SrAu (P21/m): theory against experiment

Volume: expt.: 29.10 Å³/atom (diffraction) | calculated: DFT (r2SCAN) 29.41 Å³/atom